Computed values

hexagonal BiCu (P63/mmc, No. 194), Bi_{Cu}^×, 32-atom supercell, Bi-rich conditions by DFT-PBE -> defect formation energy 1.46 eV
Ge3N4 (P31c), C substituting for N (site 4 of 4), 1 in 16 by HSE06@PBE -> computed gap between filled and empty levels 2.473 eV, net spin moment of the cell 1 μB, largest spin moment on one atom 0.253 μB
SiSbAsO7 (P63) by DFT-PBEsol (remark: doubtful: the cell and its end members may not have kept one structure) -> energy of mixing from SiSb2O7 and SiAs2O7 in the P63/m structure 17.45 meV/atom
monoclinic magnesium metasilicate (C2/m, No. 12) by DFT-PBEsol -> shortest distance between two atoms 1.624 Å
orthorhombic PbSnS2 (Amm2, No. 38), 2D form, 3L by r2SCAN+rVV10 -> cleavage energy 0.65 J/m2
InGaAl2Sb4 (I-42m) by DFT-PBE -> volume 31.4 Å³/atom
rhombohedral Hf2Zr2C3N (R3m, No. 160), V_{C}^× (next to 3 Hf and 3 Zr), supercell of 32 atoms by DFT-r2SCAN -> density of states within about 0.4 eV of the Fermi level 0.204 states/eV per atom
monoclinic Hf3ZrSe8 (C2/m, No. 12), 2D form, 2L by r2SCAN+D3(BJ) -> ionization energy 5.89 eV
tetragonal RuIrO4 (P-421m, No. 113), V_{Ir}^×, supercell of 24 atoms by DFT-PBEsol -> density of states within about 0.4 eV of the Fermi level 0.556 states/eV per atom
orthorhombic BST50 (Amm2, No. 38) by PBE0 -> computed widest gap near the Fermi level 4.207 eV, computed gap between filled and empty levels 4.207 eV; vs experimental value: BaSrTi2O6 (alloy, Pm-3m): band gap = 3.46 eV (film, optical absorption edge)
alpha-germanium selenide (Pnma, No. 62), 2D form, layer count 1 by r2SCAN+rVV10 -> mean electron mass 0.19 m_e
(11-20)-oriented rhombohedral MgPbSSe surface (R3m, No. 160), 4.0 Å thick layer by DFT-PBE -> ionization energy 5.33 eV
trigonal HfSnS4 (P-3m1, No. 164), As_{S} (next to 3 Hf), substitution level 1/16 by PBE+D3(BJ) -> computed gap between filled and empty levels 0.000 eV
MoSiC2 (P3m1), (11-20) surface, 4.7 Å film by DFT-r2SCAN -> density of states within about 0.2 eV of the Fermi level 0.407 states/eV per atom
(110)-oriented orthorhombic HfSi2C3 surface (Cmc21, No. 36), 9.9 Å thick layer by HSEsol -> ionization energy 4.09 eV
SnSi4C5 (R3m), Sb substituting for Si (site 2 of 4), 1 in 12 by DFT-PBEsol (remark: doubtful) -> computed widest gap near the Fermi level 0.576 eV
sulvanite Cu3NbS4 (P-43m), P substituting for S, 12.5% P by DFT-PBEsol -> lattice constant a 5.414 Å, mean distance from the doped site to its 4 nearest neighbours 2.327 Å, change in volume per atom 0.058 %
trigonal Pt3SSe5 (P3m1, No. 156), Cr_{Pt} (site 2 of 3), substitution level 1/12 by rev-vdW-DF2 -> density of states within about 0.4 eV of the Fermi level 0.225 states/eV per atom, spin polarisation near the Fermi level 2.34 %, net spin moment of the cell 2.899 μB, largest spin moment on one atom 2.810 μB
monoclinic Th2Se3S3 (Pm, No. 6) by DFT (LDA) -> hole mass (harmonic mean over directions) 0.954 m_e, energy of mixing from ThSe3 and ThS3 in the P21/m structure 12.29 meV/atom
(110)-oriented chalcopyrite zinc tin arsenide surface (I-42d, No. 122), 4.1 Å thick layer by DFT-r2SCAN -> surface energy 0.56 J/m2
rock-salt CsCl (Fm-3m), (001) surface, 10.3 Å film by PBE+D3 -> surface energy 0.22 J/m2
CoAlO3 (R-3), (0001) surface, 17.1 Å film by DFT-PBEsol -> surface energy 1.64 J/m2
hexagonal mercury sulfide (P63mc, No. 186), Al_{Hg} (site 2 of 3), substitution level 1/18 by PBE+D3(BJ) (remark: doubtful: it includes the strain energy of another functional's geometry) -> substitution energy -1.83 eV
orthorhombic indium antimonide (Cmcm, No. 63), Sb_{In}^× (site 1 of 2), supercell of 24 atoms by DFT-PBE -> density of states within about 0.4 eV of the Fermi level 0.439 states/eV per atom
rock-salt lead telluride (Fm-3m, No. 225), Br_{Te}, substitution level 1/16 by DFT-PBEsol -> computed widest gap near the Fermi level 0.252 eV, computed gap between filled and empty levels 0.000 eV; vs experimental value: undoped PbTe (rock salt, Fm-3m): band gap = 0.32 eV (300 K)
(010)-oriented orthorhombic HfTiSi2 surface (Pmc21, No. 26), 15.4 Å thick layer by DFT-PBE -> mean distance to the nearest neighbour 2.527 Å, distance between the film's outermost nuclei 14.49 Å, shortest distance between two atoms 2.393 Å
monoclinic hafnium trialuminide (C2/m, No. 12), V_{Al}^× (site 2 of 3), supercell of 32 atoms by DFT-r2SCAN -> density of states within about 0.4 eV of the Fermi level 0.284 states/eV per atom
(110)-oriented tetragonal TaNbRu2 surface (P4/mmm, No. 123), 10.7 Å thick layer by rVV10 (remark: doubtful) -> density of states within about 0.2 eV of the Fermi level 0.969 states/eV per atom
orthorhombic MgSnSiO5 (Amm2, No. 38) by DFT-PBE -> energy of formation -2.12 eV/atom
triclinic MnReS4 (P-1, No. 2), 2D form, layer count 1 by vdW-DF-C09 (remark: doubtful: it includes the strain energy of another functional's geometry) -> energy of formation -0.69 eV/atom
hexagonal RbAu4In6 (P-6m2, No. 187), Cu_{Au} (9-fold site), 25% Cu-doped by DFT-r2SCAN -> lattice constant a 8.125 Å, lattice constant c 4.415 Å, mean distance from the doped site to its 9 nearest neighbours 2.840 Å, change in volume per atom -3.005 %
GeSiO4 (I41md), B substituting for Ge, 1 in 6 by SCAN -> computed widest gap near the Fermi level 4.058 eV, computed gap between filled and empty levels 0.000 eV